Cs3PS4 (space group I-43m); PET-MAD-S 1.6+D3(BJ) (machine-learned potential); lowest ω_opt(Γ) (< 0 if imaginary) 33.50 cm⁻¹
ordered AlP0.5As0.5 (space group P3m1), under biaxial strain of +1.2% in the (0001) plane; r2SCANh; calculated direct gap E_g,dir 2.789 eV; strain energy E_s 3.567 meV atom⁻¹; mean in-plane stress σ_∥ (positive = tensile) 2.249 GPa
LaSc5O9 (space group Cm), uniaxial strain ε = -1.6% along [010]; SevenNet-l3i5 (machine-learned potential); strain energy E_s 1.903 meV atom⁻¹; axial stress under uniaxial loading (tensile positive) -3.150 GPa
Ga2Al2N3P (space group Cmm2); PET-OMAD-S (machine-learned potential); Debye temperature derived from elastic moduli 609.2 K
Cs2SeCl4Br2 (space group I4/mmm); TASK; calculated direct gap E_g,dir 3.087 eV
layered hexagonal MgMoN2, under biaxial strain of -1.5% in the (10-10) plane; DSH; calculated direct gap E_g,dir 2.286 eV
SrAl (space group R-3m); LDA; volume 34.4 Å3/atom
FeCN2 (space group P-6m2); optPBE-vdW; volume 10.4 Å3/atom; vs experiment: FeCN2 (P63/mmc): volume = 10.87 Å³/atom (293 K, diffraction)
PbGeSi3 (space group R3m); r²SCAN; volume 24.1 Å3/atom
CaAg2SiSe2S2 (space group C2); PBEsol; modulus of rigidity (Hill average) 11.21 GPa; modulus of elasticity (Hill average) 31.00 GPa; highest Γ-point phonon frequency of the simulation cell 500.5 cm⁻¹; E_mix (ref. CaAg2SiSe4 and CaAg2SiS4, both I222) 5.263 meV atom⁻¹; Poisson's ratio (Voigt–Reuss–Hill average) 0.383; longitudinal wave speed c_L in a polycrystal 3.507 km/s
In5GaP5As (space group Pmm2); PET-MAD-S 1.6 (machine-learned potential); E_f -0.38 eV/atom
Rb2CaBrClI2 (space group Immm); LDA; volume 36.2 Å3/atom